Formula & Symmetry & Case & lab value & Functional & Remark & Result \\
\hline
LaRhAs & I41md & -1.5% biaxial strain parallel to (001) & unstrained LaRhAs (I41md): volume 21.84 Å³/atom (diffraction) & rVV10 & - & volume per atom 22.6 Å³/atom \\
Sc2S & P4/nmm & +1.5% biaxial strain parallel to (100) & - & r²SCAN+D3(BJ) & - & electronic DOS in a window of about ±0.2 eV centered on the Fermi energy 0.705 states/eV per atom; elastic strain energy 3.713 meV/atom; mean biaxial stress (tension positive) 1.935 GPa \\
MgScIrGe & F-43m & - & - & DFT-HSE06 & - & theoretical energy gap 0.86 eV \\
Ca6Se3S2 & C2/m & - & - & DFT (LDA) & without LO-TO splitting & highest optical phonon frequency at Γ 265 1/cm \\
ZnPb2HgS4 & P-42m & - & - & PET-OMat-S (machine-learned potential) & doubtful: the cell is unstable against strain in DFT & stiffness matrix element C11 47.09 GPa; stiffness matrix element C12 37.29 GPa; stiffness matrix element C13 40.01 GPa; stiffness matrix element C33 59.53 GPa; stiffness matrix element C44 -25.46 GPa \\
MoAs2 & P-6m2 & on the lattice of CrAs2 & - & DFT-PBEsol & - & electronic DOS in a window of about ±0.2 eV centered on the Fermi energy 0.117 states/eV per atom \\
BaMg2S3 & P-3m1 & - & - & PET-OMat-S (machine-learned potential) & without LO-TO splitting & highest optical phonon frequency at Γ 335 1/cm \\
Ba6ZrSe5S3 & Fmm2 & - & - & DFT-HSE06 & doubtful: it includes the strain energy of another functional's geometry & E_mix (ref. Ba6ZrS8 and Ba6ZrSe8, both Fm-3m) 9.378 meV/atom \\
CoC2N2S2 & C2/m & - & ordered moment 3.018 μB (for Co, 1.5 K, powder neutron diffraction) & DFT (LDA) & - & maximum site-projected spin moment 0.692 Bohr magnetons \\
BaSrGa2Sn2 & P4mm & lattice parameters set to BaSrGa2Al2 values & - & r²SCAN+SOC & - & theoretical energy gap 0.00 eV \\
Zr3Mn3Co3SiGe2 & Imm2 & - & - & DFT (LDA) & doubtful: it includes the strain energy of another functional's geometry & ΔE_f -0.34 eV/atom \\
BaSeBr & Immm & -1.5% [010] uniaxial strain & - & DFT (LDA) & - & elastic strain energy 0.546 meV/atom; stress along the uniaxial loading direction (positive for tension) -0.307 GPa \\